Compound; Space group; Method; Calculated electronic band gap [eV]; experiment
ordered Ga0.4Al0.6N; R3m; r2SCAN0; 5.09; Ga0.4Al0.6N (alloy, wurtzite, P63mc): band gap 4.72 eV (film, 295 K, optical transmission)
CsAgHfF6; P312; HSE12; 6.06; -